DFT results

Compound	Symmetry	System	Method	Remark	Result	experiment
Na$_3$Os$_2$Sb$_5$	Pc	nonmagnetic calculation	DFT-r2SCAN	-	average volume per atom 23.7 Å^3/atom	-
VSBr	Pmmn	(010) surface	r2SCAN+rVV10	-	surface energy γ 0.14 J/m²	-
FeCoPd$_3$Ge$_3$	P$\bar{3}$1m	-	DFT-r2SCAN	-	average volume per atom 14.1 Å^3/atom	-
scheelite-type ScVO$_4$	-	-	DFT-HSE06	-	computed bandgap 3.98 eV	ScVO4 (I41/amd): optical gap = 3.49 eV (77 K, lowest band of the luminescence excitation spectrum)
Fr$_2$Te	Fm$\bar{3}$m	-	DFT-r2SCAN	-	incompressibility 11 GPa	-
Al$_2$GeTe	I$\bar{4}$2d	-	r2SCAN+rVV10	-	enthalpy of formation -0.25 eV per atom	-
LaSe$_2$	P4/nmm	-	r2SCAN+rVV10	-	net magnetic moment μ 0.00 μB per atom	-
Nb$_8$Mn$_{12}$Be$_3$Zn	P2/m	-	DFT-r2SCAN	-	largest local moment 2.85 μB; magnetization 0.00 T; absolute value of the spin polarization at E$_F$ 0.00 %; magnetic energy difference ΔE = E$_{other}$ − E$_{FM}$ (lowest-energy other order) -194.5 meV per magnetic atom	-
YAu3O6	P2/m	-	DFT-r2SCAN	-	density ρ 9.03 g/cc; formation energy ΔE$_{cp}$ relative to the most competing phases 47 meV per atom; cohesive energy of the solid 4.21 eV per atom	-
γ-Li$_3$PO$_4$	-	-	DFT-r2SCAN	-	enthalpy of formation -2.58 eV per atom	Li3PO4 (phase not stated): formation enthalpy = -2095.8 kJ/mol (298.15 K)
Mn4Ni9Al3B2	R-3m	-	DFT-r2SCAN	-	incompressibility 167 GPa	-
Nb$_3$N$_4$	Cmcm	nonmagnetic calculation	DFT-r2SCAN	-	average volume per atom 11.5 Å^3/atom	-
Sc2BC2F	Pnma	-	DFT-r2SCAN	-	enthalpy of formation -1.35 eV per atom	-
NaLiTi$_2$H$_2$F$_{12}$	P1	-	DFT-r2SCAN	-	density ρ 2.55 g/cc; formation energy ΔE$_{cp}$ relative to the most competing phases 41 meV per atom; cohesive energy of the solid 4.60 eV per atom	-
NbV$_7$Te$_8$	P$\bar{3}$m1	-	r2SCAN+rVV10	-	shear modulus μ 47 GPa; modulus of elasticity 115 GPa	-
Zr$_4$RuSi$_4$	C2/m	(001)-oriented surface	DFT-r2SCAN	-	WF 3.86 eV	-
TlGaSe2	I4/mcm	-	r2SCAN+rVV10	-	−ΔE$_{rxn}$ for O$_2$ uptake 4.55 eV per molecule; first-step O$_2$ uptake by mass 5.6 %	-
Bi$_2$Sb$_2$Se$_2$S	R$\bar{3}$m	start: HSE06	G0W0 from HSE06 with spin-orbit coupling	-	G0W0 class margin 1.03 eV; signed inversion gap at the G0W0 level (negative when bands are inverted) -1.24 eV; persistent inversion energy in the single-shot GW approximation -1.03 eV	-
ScTe2	P-1	-	a learned potential, on a structure that the potential relaxed and DFT didn't	-	volume of the MLFF-optimized structure without DFT optimization 29.54 Å^3/atom; formation energy from a machine-learning potential on its own relaxed structure without DFT relaxation -1.072 eV per atom; machine-learned force field energy above the hull of competing phases (MLFF-optimised geometry, not optimised by DFT) 106 meV per atom	-
InSbO$_3$	R3m	-	r2SCAN+rVV10	-	computed direct band gap 4.10 eV	-
NdTh$_2$Sb$_3$Te	Cc	(11$\bar{2}$)-oriented surface	r2SCAN+rVV10	-	surface energy γ 1.00 J/m²	-
Fe$_3$GaO$_6$	Cm	-	r2SCAN+U	-	spin-spiral energy gain over the lowest collinear state 4.4 meV per magnetic atom; spin-spiral rotation angle per unit length 256 ° per nm; pitch length of the magnetic spiral 14 angstrom; spin-spiral turn angle between the closest neighbors that turn, measured from collinear alignment 78 °	-
Li$_2$Fe$_2$Ru$_2$O$_9$	P$\bar{3}$c1	-	DFT-r2SCAN	-	largest local moment 3.64 μB; magnetization 0.00 T; magnetic energy difference ΔE = E$_{other}$ − E$_{FM}$ (lowest-energy other order) -341 meV per magnetic atom	-
tetragonal MoO$_2$	-	-	a test of r2SCAN+U's magnetic order (no splitting calculated)	not an altermagnet	HSE06-calculated average altermagnetic (AM) splitting of opposite-spin bands 0.000 eV	-